DFT results

According to r²SCAN+rVV10, orthorhombic perovskite TbRhO$_3$ has a bulk modulus of 215 GPa.
At the the Boltzmann equation for a metal (on r²SCAN's electron-phonon coupling, with PBEsol's spin-orbit correction) level, CaY$_3$Pt$_2$ (Pmc2$_1$, #26) shows a mean free path of electrons at 300 K in r2SCAN, with any correction for spin-orbit coupling of 1.4 nm, a phonon-limited resistivity at 300 K of 248.91 μΩ cm, a resistivity at 300 K of a square wire 8 nm wide in r2SCAN, with any correction for spin-orbit coupling of 151.2 μΩ cm, a Drude lifetime of the electrons at 300 K in r2SCAN, with any correction for spin-orbit coupling of 6.6 fs, a ratio of the highest to the lowest resistivity by direction in r2SCAN, with any correction for spin-orbit coupling of 3.01 and a phonon-limited resistivity at 300 K along the best direction in r2SCAN, with any correction for spin-orbit coupling of 138.41 μΩ cm.
As measured, RbNb2PS10 (Pc) has a volume of 23.65 Å³/atom (293 K, diffraction). According to HSEsol, RbNb$_2$PS$_{10}$ (Pc, #7) has a volume of 24 Å³ per atom.
According to r²SCAN0, scheelite-type BaWO4 (I41/a) has a net moment of 0.0 μB per atom.
According to an optimally tuned hybrid (PBE-based), RuTeSe (P2$_1$3, #198) has a tuned share of exact exchange at short range of 4.9 % and a spread of the Wannier function that it's tuned on of 2.16 Å².
According to r2SCAN, MnFe$_3$Al$_4$ (P4/mmm, #123) has a volume of 13 Å³ per atom.
According to HSE06, TaBO$_4$ (I4$_1$/amd, #141) has a lattice thermal conductivity in its best direction at 300 K by the Boltzmann equation in HSE06 of 55.76 W/(m K).
At the HSE06 level, Au$_2$SiF$_8$ (P$\bar{1}$, #2) shows a computed band gap of 2.9 eV.
According to r2SCAN, Sr4As2O (I4/mmm) has a net moment of 0.0 μB per atom.
At the strained cells' levels (r²SCAN, without spin-orbit coupling) level, ordered Mg$_{0.5}$Zn$_{0.5}$Te$_{0.5}$Se$_{0.5}$ (P3m1, #156) (temperature: 900, bands: hse06, carriers: electrons, doping: 19) shows an electrons' deformation potential of 5.2 eV.
According to r2SCAN, Cu2Al2Te3S (C2) (remark: without LO-TO splitting) has a top optical phonon of 389 cm⁻¹.
At the r²SCAN with the gap of HSE06, with independent particles level, AgAlTe$_2$ (I$\bar{4}$2d, #122) shows a film's extinction coefficient k at 365 nm of 0.89 and a film's refractive index n at 365 nm of 3.75.
According to r²SCAN+U, the (121) facet of YCrGeO$_5$ (Pbam, #55) has a surface energy of 1.6 J/m².
At the r2SCAN level, antiperovskite Er$_3$InN shows a width of the clear window above the lowest plasmon of 0.40 eV, a width of the hyperbolic range of photon energy of 0.00 eV, a chroma C* of 5, a lightness L* of 78.4, a redness a* of -2 and a yellowness b* of 5.
According to HSE06, Sn$_2$Sb$_2$Te$_4$S (P$\bar{3}$m1, #164) has a net moment of 0.0 μB per atom.
According to r2SCAN, Ca2PtAg (P21/m) has a volume of 24 Å³ per atom.
According to r2SCAN, Ca2Au3Ga2 (Cmcm) has a net moment of 0.0 μB per atom.
In experiments on In0.5Al0.5N (alloy, wurtzite, P63mc), the optical gap is 2.56 eV (film, sputtered on sapphire, degenerate n-type 10^20-10^21 cm-3, Burstein-Moss shifted). According to r²SCANh, ordered In$_{0.5}$Al$_{0.5}$N (Pna2$_1$, #33) has a computed band gap of 2.8 eV.
As measured, GaN (P63mc) has a band gap of 3.4 eV (bulk). According to HISS, GaN has a computed band gap by HISS of 4.05 eV and a computed excess of the least direct gap over the band gap by HISS of 0.00 eV.
At the Boltzmann equation in the hybrid HSE06 level, LiNiVO4 (Imma) (remark: without scattering by spins) shows a ratio of the best direction's lattice thermal conductivity to the worst's at 300 K by the Boltzmann equation in HSE06 of 1.62, a lattice thermal conductivity in its worst direction at 300 K by the Boltzmann equation in HSE06 of 5.02 W/(m K) and a mean lattice thermal conductivity in HSE06 at 300 K of 6.66 W/(m K).
According to PBEsol, kagome CoSn has a volume of 16 Å³ per atom.
In the lab, Sr4Ta2O9 (cubic) shows a band gap of 4.81 eV (powder). According to HSE06, Sr$_4$Ta$_2$O$_9$ (P$\bar{3}$c1, #165) has a computed least direct gap of 5.79 eV, a computed band gap with spin-orbit coupling of 5.79 eV, a density of 6.21 g/cm³ and an energy above competing phases of 34 meV/atom.
At the TASK level, LuTiSbO$_6$ (P312, #149) shows a computed band gap of 3.8 eV.
According to r2SCAN, the (01$\bar{1}$5) facet of Fe$_6$CoGe (R$\bar{3}$m, #166) has a surface energy of 2.3 J/m².
According to DD-r²SCANH with spin-orbit coupling, AgMgGaSe$_3$ (Cm, #8) has a computed band gap of 1.7 eV.
At the r²SCAN+rVV10 level, YScSe3 (Cmcm) shows a density of 5.26 g/cm³, an energy above competing phases of 2 meV/atom and a cohesive energy of 5.41 eV/atom.
According to HSE06, AgCu$_2$SbTe$_4$ (I$\bar{4}$, #82) has a volume of 30 Å³ per atom.
According to r2SCAN, the (121) facet of Hf$_8$Ni$_4$N (Imma, #74) (non-spin-polarized) has a surface energy of 2.2 J/m².
According to r²SCAN+rVV10, CsLi$_2$P (Pmmn, #59) has a net moment of 0.0 μB per atom.
At the r2SCAN level, Pd5Te6 (C2/m) shows a plasma energy in r2SCAN of 4.30 eV, a resistivity at 300 K of a square wire 8 nm wide in r2SCAN of 80.0 μΩ cm, a phonon-limited resistivity at 77 K by Ziman's formula in r2SCAN of 14.79 μΩ cm, a Drude lifetime of the electrons at 300 K of 3.92 fs, a rise of the phonon-limited resistivity with temperature at 300 K in r2SCAN of 0.342 % per K and a ratio of the highest to the lowest resistivity by direction in r2SCAN of 1.17.
According to r2SCAN, the (100) facet of Cu$_4$AgSn (F$\bar{4}$3m, #216) has a surface energy of 1.2 J/m².
At the the Boltzmann equation for a metal (r²SCAN, scaled by Ziman's formula, with PBEsol's spin-orbit correction) level, zeta-Fe2N-type W$_2$C shows a phonon-limited resistivity at 77 K by Ziman's formula in r2SCAN, with any correction for spin-orbit coupling of 7.47 μΩ cm.